## hcp Ag (P63/mmc), -1% biaxial strain in the (11-20) plane
GFN1-xTB (tight binding) results
remark: without LO-TO splitting
highest phonon wavenumber at q = 0 (without LO–TO splitting): 168 1/cm

## VNi (P4/nmm, tetragonal)
LDA results
electronic density of states near the Fermi level (within about 0.4 eV): 0.987 states/eV per atom

## Sr$_{2}$Au (Pnnm, orthorhombic), +2.4% (010) biaxial strain
PBEsol results
cell volume per atom: 40.6 Å³/atom

## LiCd$_{2}$InTeSe$_{3}$ (Cm, monoclinic)
LAK results
remark: doubtful: it includes the strain energy of another functional's geometry
energy of mixing ΔE$_{mix}$ (reference states: LiCd$_{2}$InTe$_{4}$ and LiCd$_{2}$InSe$_{4}$, both in space group I$\bar{4}$2m): 9.128 meV/atom

## wolframite-type MgWO$_{4}$, sheared by +2.25% between the [100] and [010] axes
PBEsol results
lowest zone-center optical phonon frequency (negative if imaginary): 97.61 1/cm
mean clamped-ion dielectric constant: 4.411
directionally averaged long-wavelength refractive index: 2.100
expt.: unstrained MgWO4 (P2/c): refractive index = 2.0478 (at 633 nm, middle principal value, prism coupler)

## Sc$_{3}$CoPd$_{2}$ (P4/mmm, tetragonal)
SevenNet-0 (machine-learned potential) results
lowest zone-center optical phonon frequency (negative if imaginary): 50.11 1/cm

## NbPt$_{4}$ (I4/m, tetragonal)
LDA results
calculated E$_{gap}$: 0.00 eV

## Li$_{2}$Ta$_{2}$SeS$_{3}$ (P3m1, trigonal), under uniaxial strain of -0.75% in the [1$\bar{1}$00] direction
HISS results
calculated E$_{gap}$: 1.19 eV